{"formula": "Li3As", "sg": "No. 194", "case": "+3% uniaxial strain along [0001], other dimensions held", "xc": "PBEsol+D3(BJ)", "elastic strain energy [meV per atom]": 3.741, "σ (uniaxial, tension positive) [GPa]": 2.977}
{"formula": "3C-SiC", "sg": "F-43m", "case": "-2% uniaxial strain along [110]", "xc": "PBEsol on HSE06 bands with spin–orbit coupling", "300 K electron mobility averaged over x, y and z [cm²/(V s)]": 2376, "electron mobility along the stress direction at 300 K [cm²/(V s)]": 2027, "average electron mobility perpendicular to the stress at 300 K [cm²/(V s)]": 2550, "isotropically averaged hole mobility (T = 300 K) [cm²/(V s)]": 374.0, "hole mobility parallel to the applied stress at 300 K [cm²/(V s)]": 784.0, "average hole mobility perpendicular to the stress at 300 K [cm²/(V s)]": 169.0, "experiment": "unstrained SiC (F-43m): electron mobility = 800 cm²/(V s) (295 K, Hall mobility); unstrained SiC (β (cubic), F-43m): hole mobility = 50 cm²/(V s)"}
{"formula": "Zr2Nb2CN", "sg": "No. 99", "xc": "PET-MAD-S 1.6 (machine-learned potential)", "isotropic shear modulus μ (Hill approximation) [GPa]": 83.61, "Young's modulus E in the Hill approximation [GPa]": 214.3, "single-crystal elastic constant C11 [GPa]": 270.0, "single-crystal elastic constant C12 [GPa]": 116.6, "single-crystal elastic constant C13 [GPa]": 106.1, "single-crystal elastic constant C33 [GPa]": 274.5}
{"formula": "antifluorite Na2S", "sg": "Fm-3m", "xc": "PBE", "isotropic shear modulus μ (Hill approximation) [GPa]": 17.95, "Young's modulus E in the Hill approximation [GPa]": 44.37, "single-crystal elastic constant C11 [GPa]": 53.46, "single-crystal elastic constant C12 [GPa]": 15.30, "single-crystal elastic constant C44 [GPa]": 17.23, "frequency of the highest optical mode at Γ in the computed cell [1/cm]": 239.4, "experiment": "C11 = 81.4 GPa (antifluorite), C12 = 33.4 GPa (antifluorite), C44 = 21.3 GPa (antifluorite)"}
{"formula": "zinc-blende CdS", "sg": "F-43m", "case": "+1.2% uniaxial strain along [111]", "xc": "PBEsol", "average volume per atom [Å3/atom]": 24.9, "experiment": "unstrained CdS (F-43m): volume = 24.81 Å³/atom (diffraction)"}
{"formula": "Al2GaNP2", "sg": "No. 156", "case": "-2.25% biaxial strain in the (0001) plane", "xc": "r2SCAN", "out-of-plane strain normal to (0001) [%]": 1.026}
{"formula": "InBr", "sg": "No. 63", "case": "on the lattice of InI", "xc": "PBEsol", "harmonic mean of the directional hole effective masses [m_e]": 0.371}
{"formula": "Sn2AgPd", "sg": "No. 164", "xc": "r2SCAN", "enthalpy of formation [eV atom⁻¹]": -0.21}
{"formula": "O3-CoNaO2", "sg": "No. 166", "xc": "mBJ", "harmonic mean of the directional hole effective masses [m_e]": 3.617}
{"formula": "zincblende BeS", "sg": "No. 216", "xc": "PBE", "harmonic mean of the directional hole effective masses [m_e]": 0.467}
{"formula": "TaAl", "sg": "P4/mmm", "xc": "LDA", "density of states within about 0.2 eV of the Fermi energy [states/eV per atom]": 0.377, "Fermi velocity averaged over the Fermi surface [10⁵ m/s]": 6.052, "polarization-averaged intraband plasma energy [eV]": 5.390, "in-plane Drude plasma frequency [eV]": 4.732, "intraband plasma frequency ω_p (E ∥ c) [eV]": 6.510, "directionally averaged resistivity–mean free path product [10⁻¹⁶ Ω m²]": 12.85}
{"formula": "rocksalt LaP", "sg": "No. 225", "xc": "PET-OMAD-S (machine-learned potential)", "average volume per atom [Å3/atom]": 26.9, "experiment": "volume = 27.34 Å³/atom (diffraction)"}
{"formula": "VTaN2", "sg": "No. 25", "xc": "r2SCAN+SOC", "density of states within about 0.2 eV of the Fermi energy [states/eV per atom]": 0.066}
{"formula": "Li2AuIn", "sg": "F-43m", "xc": "SCAN", "density of states within about 0.2 eV of the Fermi energy [states/eV per atom]": 0.287, "Fermi velocity averaged over the Fermi surface [10⁵ m/s]": 11.21}
{"formula": "zincblende GaAs", "sg": "No. 216", "case": "at 2 GPa", "xc": "PET-OMAD-S (machine-learned potential)", "lattice thermal conductivity at 300 K, averaged over x, y and z [W/m-K]": 34.43, "Tr(κ_L)/3 at 300 K with zero isotopic mass variance [W/m-K]": 35.10, "experiment": "GaAs (F-43m) at ambient pressure: thermal conductivity = 0.46 W/(cm K) (300 K)"}
{"formula": "antifluorite Na2Se", "sg": "No. 225", "xc": "PBEsol", "ν_VRH": 0.249, "longitudinal sound speed in the polycrystalline material [km/s]": 4.135, "transverse sound velocity v_t of the polycrystalline aggregate [km/s]": 2.391, "θ_D from the mean sound velocity [K]": 266.9}
{"formula": "Ag3Ni", "sg": "No. 187", "xc": "PBEsol", "remark": "without LO-TO splitting", "highest-frequency Γ mode without LO–TO splitting [1/cm]": 230}
{"formula": "Ga3AlP4", "sg": "No. 215", "xc": "LDA", "calculated bandgap energy [eV]": 1.46}
{"formula": "tetragonal rutile SnO2", "case": "+4.5% biaxial strain in the (001) plane", "xc": "PBEsol", "elastic strain energy [meV per atom]": 38.56, "average of the two in-plane principal stresses (tension taken as positive) [GPa]": 10.64}
{"formula": "MoHfCN", "sg": "No. 156", "xc": "PET-OMAD-S (machine-learned potential)", "isotropic shear modulus μ (Hill approximation) [GPa]": 161.5, "Young's modulus E in the Hill approximation [GPa]": 405.3, "single-crystal elastic constant C11 [GPa]": 488.8, "single-crystal elastic constant C12 [GPa]": 145.6, "single-crystal elastic constant C13 [GPa]": 145.9, "single-crystal elastic constant C33 [GPa]": 646.9}
{"formula": "NbTiC2", "sg": "No. 129", "case": "2 + 2 superlattice", "xc": "vdW-DF-C09", "density of states within about 0.4 eV of the Fermi energy [states/eV per atom]": 0.299}
{"formula": "CuAl", "sg": "No. 123", "xc": "r2SCAN", "density of states within about 0.4 eV of the Fermi energy [states/eV per atom]": 0.278}
{"formula": "wurtzite GaN", "sg": "No. 186", "case": "-2% uniaxial strain along [0001]", "xc": "PBE+rVV10L", "elastic strain energy [meV per atom]": 4.905, "σ (uniaxial, tension positive) [GPa]": -6.580}
{"formula": "CaGaO", "sg": "P4/nmm", "case": "on the lattice of CaGaN", "xc": "r2SCAN+D3(BJ)", "density of states within about 0.2 eV of the Fermi energy [states/eV per atom]": 0.244}